Calculations on the (100) surface of TaNbN2 (Imm2) (8.7 Å film) with DFT-LDA yield a work function of 4.50 eV.
With HSE06@PBE, we obtain for the (110) surface of NaLiSe (F-43m) (13.8 Å film) (remark: doubtful: the cells may differ in a second way, such as a distortion that only some of them made, so their differences needn't come from the stated change) a calculated band gap of 3.12 eV.
Calculations on orthorhombic V₂NbTa₂C₅ (Immm, No. 71) with SevenNet-l3i5 (machine-learned potential) yield a lowest optical phonon at the zone centre (negative if imaginary) of 89.83 cm⁻¹.
With MACE-MPA-0 (machine-learned potential), we obtain for a Hf dopant on a Mo site in cubic TaWMo₂ (Fm3̄m, No. 225) (substitution level 1/16) a substitution energy of 0.60 eV.
Experimentally, Nb (Im-3m) has a = 3.302 Å and a density of 8.57 g/cm³ (at STP). Calculations on Nb (Im-3m) with GGA-PBEsol yield a lattice constant a of 3.272 Å, a density of 8.809 g/cm³, a mean distance to the nearest neighbour of 2.833 Å and a mean distance from Nb to its 8 nearest neighbours of 2.833 Å.
With PET-MAD-S 1.6 (machine-learned potential), we obtain for SnGeSTe (R3m) (remark: doubtful: it relaxed to a cell whose proportions differ from the given one's by over 8%) a shear modulus (Hill average) of 16.82 GPa, a Young's modulus (Hill average) of 41.51 GPa, an elastic constant C11 of 69.84 GPa, an elastic constant C12 of 19.07 GPa, an elastic constant C13 of 21.00 GPa and an elastic constant C33 of 20.70 GPa.
With GGA-PBEsol, we obtain for orthorhombic Ba₂CaPbNb₄O₁₂ (Fmmm, No. 69) a density of states within about 0.4 eV of the Fermi level of 0.280 states/eV per atom.
Experiment gives Bi2O2Se (I4/mmm) a formation enthalpy of -438 kJ/mol (give or take 0.035, at 298 K, from decomposition pressures). Calculations on tetragonal bismuth oxyselenide (I4/mmm, No. 139) with GGA-PBE yield a formation energy of -0.98 eV per atom.
Calculations on Cu6Br5Cl (P31m) with GFN1-xTB (tight binding) yield a longitudinal speed of sound in a polycrystal of 3.781 km/s, a transverse speed of sound in a polycrystal of 1.576 km/s and an elastic Debye temperature of 184.3 K.
Calculations on trigonal Mo₃Si₅C₈ (P3m1, No. 156) with r²SCAN yield a lattice constant a of 3.102 Å and a lattice constant c of 21.73 Å.
Calculations on Li2NbBiO6 (R-3) with GGA-PBEsol yield a hole mass (harmonic mean over directions) of 2.125 m_e, a shear modulus (Hill average) of 76.57 GPa, a Young's modulus (Hill average) of 191.2 GPa, an elastic constant C11 of 226.4 GPa and an elastic constant C12 of 56.26 GPa.
Calculations on a neutral Bi vacancy (site 2 of 5) in Bi5SbTe6 (P3m1) (36-atom cell, from the pure elements) with PBE+D3(BJ) (remark: doubtful) yield a formation energy of 1.93 eV.
Calculations on Ga3AlIn2N6 (P31m) with PBEsol+D3 yield a volume of 12.5 Å³ per atom.
With GGA-PBEsol, we obtain for the trigonal SnGe₄C (112̄0) surface (P3m1, No. 156) (t_film = 7.7 Å) a work function of 4.25 eV.
Calculations on a sheet of 1T-SnSe2 (P-3m1) (1 layer) with PBE+D3(BJ) yield a mean distance to the nearest neighbour of 2.724 Å, a height between the outermost atoms of 3.198 Å and a lattice constant a of 3.819 Å.
Calculations on a neutral N vacancy (next to 3 Ge and 1 Si) in Ge5SiN8 (R-3m) (28-atom cell, from the pure elements) with PET-MAD-S 1.6 (machine-learned potential) yield a formation energy of 2.30 eV.
With MACE-MPA-0 (machine-learned potential), we obtain for the rhombohedral HfZrSe₄ (112̄0) surface (R3̄m, No. 166) (t_film = 7.4 Å) a surface energy of 0.38 J/m².
Calculations on hexagonal Mg₇Zn (P6̄m2, No. 187) with PW91 (remark: doubtful) yield a density of states within about 0.4 eV of the Fermi level of 0.364 states/eV per atom.
With HSE06@PBE, we obtain for the orthorhombic SnSiO₄ (010) surface (Cmmm, No. 65) (t_film = 12.9 Å) a calculated band gap of 3.25 eV.
With r²SCAN, we obtain for the orthorhombic W₂MoGe₂Si₄ (010) surface (Imm2, No. 44) (t_film = 14.7 Å) a density of states within about 0.2 eV of the Fermi level of 0.469 states/eV per atom.
Calculations on ScGaP2O8 (P-4) with mBJ (remark: doubtful) yield a hole mass (harmonic mean over directions) of 6.438 m_e.
With GGA-PBE, we obtain for the orthorhombic RuNiGe₂ (100) surface (Pmn2₁, No. 31) (t_film = 6.3 Å) a work function of 4.54 eV.
Calculations on the rock salt lead telluride (001) surface (Fm3̄m, No. 225) (t_film = 16.4 Å) with PET-OMat-S (machine-learned potential) yield a surface energy of 0.14 J/m².
With GGA-PBEsol, we obtain for Nb5W3C8 (I4/mmm) a volume of 10.7 Å³ per atom.